DFT results

CrTi15S32 [R-3m] | r²SCANh | cell volume per atom 19.5 Å3/atom
La2PI2 [P-3m1, No. 164] | r²SCAN+D4 | cell volume per atom 35.8 Å3/atom
Zr4AlC3 [P6_3/mmc, No. 194] | revTPSS | cell volume per atom 15.1 Å3/atom
Ni3Pt4Al [I4/mmm, No. 139], no spin | r2SCAN | cell volume per atom 13.2 Å3/atom
YWN2 [P-1, No. 2] | r2SCAN | cell volume per atom 11.9 Å3/atom
CoNi3Si4 [P2_1/m, No. 11] | r²SCAN-L | cell volume per atom 12.0 Å3/atom
NaAg15Al16Te8Se24 [P1, No. 1] | HSEsol | cell volume per atom 25.5 Å3/atom
YCu2Te3 [C2/m, No. 12] | PBEsol | cell volume per atom 26.0 Å3/atom
ScZn2Ge2 [Cmcm, No. 63] | r2SCAN | cell volume per atom 16.5 Å3/atom
argyrodite-type Ag7AsS6 | r2SCAN | cell volume per atom 20.7 Å3/atom; vs observed: volume 20.52 Å³/atom (diffraction)
CaAl2Se2S2 [Cccm, No. 66] | r²SCAN+rVV10 | cell volume per atom 23.3 Å3/atom
Ni16Ti7SiO32 [P-43m, No. 215] | HSE06 | cell volume per atom 10.2 Å3/atom
Hg2In(BC4N4)3(CN)4 [P3m1] | HSE06+D3 | cell volume per atom 18.4 Å3/atom
Dy2TeS2 [Immm, No. 71] | r2SCAN | cell volume per atom 30.1 Å3/atom
ordered Hf0.875Ti0.125O2 [P-1, No. 2] | HSE06 | cell volume per atom 11.3 Å3/atom
Ba2Au7Ga12 [P-3, No. 147] | r2SCAN | cell volume per atom 20.1 Å3/atom
Gd2O2(CN2) [P-3m1, No. 164] | r2SCAN | cell volume per atom 14.5 Å3/atom
YC [C2/m, No. 12] | r2SCAN | cell volume per atom 18.1 Å3/atom
AgZnInTe3 [C222_1, No. 20], no spin | r²SCAN+rVV10 | cell volume per atom 31.6 Å3/atom
PdO2 [Pnnm] | r2SCAN | cell volume per atom 10.4 Å3/atom
HfTa5Mo6 [Immm, No. 71] | PBEsol | cell volume per atom 16.5 Å3/atom
Sm2CuGe2O8 [Cm] | r2SCAN | cell volume per atom 12.5 Å3/atom
LiNbO3 [R3, No. 146], no spin | r2SCAN | cell volume per atom 11.2 Å3/atom; vs observed: LiNbO3 (R3c): volume 10.55 Å³/atom (diffraction)
Li3FeHP2O8 [P-1] | r²SCAN+U | cell volume per atom 9.5 Å3/atom
Sc5SbSe5 [C2/m, No. 12] | r2SCAN | cell volume per atom 23.0 Å3/atom
LaAl5 [Cmcm] | r2SCAN | cell volume per atom 20.4 Å3/atom
Tl9SbTe6 [I4, No. 79] | r²SCAN+rVV10 | cell volume per atom 32.4 Å3/atom
Li3URh4 [P4/mmm, No. 123] | r2SCAN | cell volume per atom 14.1 Å3/atom
Ti7AgAl24 [P4/mmm] | r2SCAN | cell volume per atom 15.7 Å3/atom
Na3OI [P6_3/mmc, No. 194] | r²SCAN+rVV10 | cell volume per atom 20.8 Å3/atom
CaIrGe3 [I4mm, No. 107] | r2SCAN | cell volume per atom 19.5 Å3/atom
Zr4Zn2N [Fd-3m, No. 227] | r2SCAN | cell volume per atom 17.2 Å3/atom